rhombohedral GeAs2Te4 (R-3m), B substituting for Ge (BGe), 1-in-4 replacement by r2SCAN+rVV10 → calculated widest band gap in the vicinity of the Fermi level 0.259 eV, calculated energy separation between the highest filled and lowest empty states 0.000 eV
Ga5AlAs5Sb (Pm) by HSE06 hybrid DFT → calculated widest band gap in the vicinity of the Fermi level 1.071 eV, calculated energy separation between the highest filled and lowest empty states 1.071 eV
rhombohedral KBiSTe (R3m), neutral Bi on the S site (BiS), 28-site supercell by TASK → calculated widest band gap in the vicinity of the Fermi level 1.589 eV, calculated energy separation between the highest filled and lowest empty states 0.000 eV
tetragonal strontium hafnate (I4/mcm), Rh substituting for Sr (RhSr), 1-in-6 replacement by HSE06 hybrid DFT → calculated widest band gap in the vicinity of the Fermi level 2.033 eV, calculated energy separation between the highest filled and lowest empty states 1.506 eV, total magnetization of the cell 3 Bohr magnetons, maximum local spin moment 2.478 Bohr magnetons; vs measured: undoped SrHfO3 (cubic perovskite, Pm-3m): band gap = 6.1 eV
rhombohedral NaSr2InBr6 (R3), neutral Br vacancy defect (VBr) (site 1 of 2), 30-site supercell by rMGGAC → calculated widest band gap in the vicinity of the Fermi level 1.850 eV, calculated energy separation between the highest filled and lowest empty states 1.374 eV
trigonal In3Ga5TeSe7 (P3m1), neutral In vacancy defect (VIn) (site 3 of 3), 48-site supercell by r2SCAN+D4 → calculated widest band gap in the vicinity of the Fermi level 0.545 eV, calculated energy separation between the highest filled and lowest empty states 0.000 eV
Rb2SrCaAs2 (P-4m2), neutral Ca vacancy, 24-atom cell by MVS → calculated widest band gap in the vicinity of the Fermi level 1.639 eV, calculated energy separation between the highest filled and lowest empty states 0.000 eV
rhombohedral InAl6Sb7 (R3m), Si substituting for Sb (SiSb) (site 2 of 7), dopant: Si, 3.57% by HSE06 hybrid DFT → calculated widest band gap in the vicinity of the Fermi level 1.502 eV, calculated energy separation between the highest filled and lowest empty states 0.000 eV
orthorhombic La3CuO6 (Cmc2_1) by HSE06 hybrid DFT → calculated widest band gap in the vicinity of the Fermi level 2.970 eV, calculated energy separation between the highest filled and lowest empty states 2.175 eV, maximum local spin moment 0.948 Bohr magnetons
monoclinic In2GaAl3Sb6 (Pm) by HSE06 hybrid DFT → calculated widest band gap in the vicinity of the Fermi level 1.087 eV, calculated energy separation between the highest filled and lowest empty states 1.087 eV
tetragonal VNbW2O10 (P4mm), neutral O vacancy defect (Va_O) (next to 1 V), 28-site supercell by CAM-B3LYP (remark: doubtful) → calculated widest band gap in the vicinity of the Fermi level 3.744 eV
orthorhombic FrRb4H5 (Immm) by r2SCAN+D4 → calculated widest band gap in the vicinity of the Fermi level 2.916 eV, calculated energy separation between the highest filled and lowest empty states 2.916 eV
trigonal Rb3NaRu2O8 (P-3m1), neutral Ru vacancy defect (VRu), 42-site supercell by DD-r2SCANH (remark: doubtful) → calculated widest band gap in the vicinity of the Fermi level 4.454 eV, calculated energy separation between the highest filled and lowest empty states 4.454 eV, total magnetization of the cell 8 Bohr magnetons, maximum local spin moment 1.514 Bohr magnetons
Cu2ZnSnS4 (I-42m), Mn substituting for Cu, 1 in 8 by HSE06 hybrid DFT (remark: doubtful: the moment doesn't fit the electron count, so bands are partly filled on this k-mesh) → calculated widest band gap in the vicinity of the Fermi level 0.921 eV, calculated energy separation between the highest filled and lowest empty states 0.000 eV, total magnetization of the cell 4.75 Bohr magnetons, maximum local spin moment 4.425 Bohr magnetons
In3AlAs4 (Amm2), neutral In-on-Al antisite, 32-atom cell by HSE06 hybrid DFT → calculated widest band gap in the vicinity of the Fermi level 0.851 eV, calculated energy separation between the highest filled and lowest empty states 0.851 eV
hexagonal lithium niobite (P6_3/mmc), Na substituting for Li (NaLi), dopant: Na, 12.5% by evGW@r2SCAN → calculated widest band gap in the vicinity of the Fermi level 2.727 eV, calculated energy separation between the highest filled and lowest empty states 2.727 eV
trigonal Ge6SSe4Te (P3m1) by r2SCANh → calculated widest band gap in the vicinity of the Fermi level 0.598 eV, calculated energy separation between the highest filled and lowest empty states 0.598 eV
In3GaP4 (Pm), Ge substituting for P (site 3 of 4), 1 in 16 by HSE06 hybrid DFT → calculated widest band gap in the vicinity of the Fermi level 0.994 eV, calculated energy separation between the highest filled and lowest empty states 0.000 eV; vs measured: In0.75Ga0.25P (P63mc): band gap = 1.6 eV (nanostructure, 10 K, photoluminescence assigned to band-to-band emission)
chalcopyrite magnesium silicon phosphide, W substituting for Si (WSi), 1-in-10 replacement by GGA-PBEsol → calculated widest band gap in the vicinity of the Fermi level 0.928 eV, calculated energy separation between the highest filled and lowest empty states 0.147 eV; vs measured: undoped MgSiP2 (chalcopyrite, I-42d): band gap = 2.03 eV
scheelite yttrium niobate, Bi substituting for Nb (BiNb), dopant: Bi, 25% by HSE06 hybrid DFT (remark: doubtful: the cells may differ in a second way, such as a distortion that only some of them made, so their differences needn't come from the stated change) → calculated widest band gap in the vicinity of the Fermi level 3.794 eV, calculated energy separation between the highest filled and lowest empty states 3.794 eV; vs measured: undoped YNbO4 (C2/c): band gap = 4.1 eV
cubic Cs2NaInH6 (Fm-3m) by TASK → calculated widest band gap in the vicinity of the Fermi level 3.096 eV, calculated energy separation between the highest filled and lowest empty states 3.096 eV
Lu2ZnO4 (C2/m), Cd substituting for Zn, 1 in 4 by r2SCAN+D3(BJ) → calculated widest band gap in the vicinity of the Fermi level 2.906 eV, calculated energy separation between the highest filled and lowest empty states 2.906 eV
stannite-type Cu2HgSnSe4 by HISS → calculated widest band gap in the vicinity of the Fermi level 0.817 eV, calculated energy separation between the highest filled and lowest empty states 0.817 eV; vs measured: band gap = 0.17 eV (tetragonal)
Al6P3AsSb2 (Pm), neutral As-on-Sb antisite (site 1 of 2), 24-atom cell by PBEsol0 → calculated widest band gap in the vicinity of the Fermi level 2.026 eV, calculated energy separation between the highest filled and lowest empty states 2.026 eV